{"formula": "B2 MnPd", "sg": "Pm-3m", "experiment": "volume = 15.63 Å³/atom (diffraction)", "xc": "PET-OMat-S (machine-learned potential)", "mean atomic volume [A^3/atom]": 15}
{"formula": "BiAlSb2", "sg": "P-4m2", "xc": "r²SCAN+rVV10", "mean atomic volume [A^3/atom]": 36}
{"formula": "MgAl2SnO6", "sg": "P-3m1", "case": "-3% isotropic strain within the (0001) plane", "xc": "PBE+D3(BJ)", "mean atomic volume [A^3/atom]": 11}
{"formula": "Fe4PtPdNi2", "sg": "Pmm2", "case": "-3% biaxial strain in the (100) plane", "xc": "PET-OMat-S (machine-learned potential)", "mean atomic volume [A^3/atom]": 12}
{"formula": "Cs3BrI2", "sg": "P4/mmm", "case": "+1% isotropic strain within the (001) plane", "xc": "DFT (LDA)", "mean atomic volume [A^3/atom]": 41}
{"formula": "Pb2TeO5", "sg": "C2/c", "experiment": "volume = 14.66 Å³/atom (diffraction)", "xc": "DFT-PBEsol", "mean atomic volume [A^3/atom]": 15}
{"formula": "W4S3Se4Te", "sg": "Cm", "case": "-1.6% uniaxial strain along [010]", "xc": "rev-vdW-DF2", "mean atomic volume [A^3/atom]": 20}
{"formula": "YAl3Te4", "sg": "I422", "xc": "DFT-PBE", "mean atomic volume [A^3/atom]": 27}
{"formula": "CaCu5-type LaCo5", "sg": "P6/mmm", "case": "+1.2% isotropic strain within the (11-20) plane", "experiment": "unstrained LaCo5 (P6/mmm): volume = 14.96 Å³/atom (diffraction)", "xc": "PET-OMat-S (machine-learned potential)", "mean atomic volume [A^3/atom]": 15}
{"formula": "Cd2SiO4", "sg": "Pbam", "xc": "DFT-PBEsol", "mean atomic volume [A^3/atom]": 11}
{"formula": "KLaTi2O6", "sg": "Amm2", "xc": "WC", "mean atomic volume [A^3/atom]": 12}
{"formula": "YNbO4", "sg": "P2/c", "case": "-1.5% biaxial strain in the (010) plane", "experiment": "unstrained YNbO4 (C2/c): volume = 12.22 Å³/atom (diffraction)", "xc": "DFT-PBE", "mean atomic volume [A^3/atom]": 12}
{"formula": "CoNi6Al", "sg": "P4/mmm", "xc": "EAM (force field)", "mean atomic volume [A^3/atom]": 11}
{"formula": "Mn3CuAu2Sn2", "sg": "Amm2", "case": "+2% uniaxial strain along [100]", "xc": "PET-OMat-S (machine-learned potential)", "mean atomic volume [A^3/atom]": 17}
{"formula": "Zn3AsSb", "sg": "Pm-3m", "xc": "AM05", "mean atomic volume [A^3/atom]": 22}
{"formula": "GeSiN2O", "sg": "Cm", "xc": "AM05", "mean atomic volume [A^3/atom]": 13}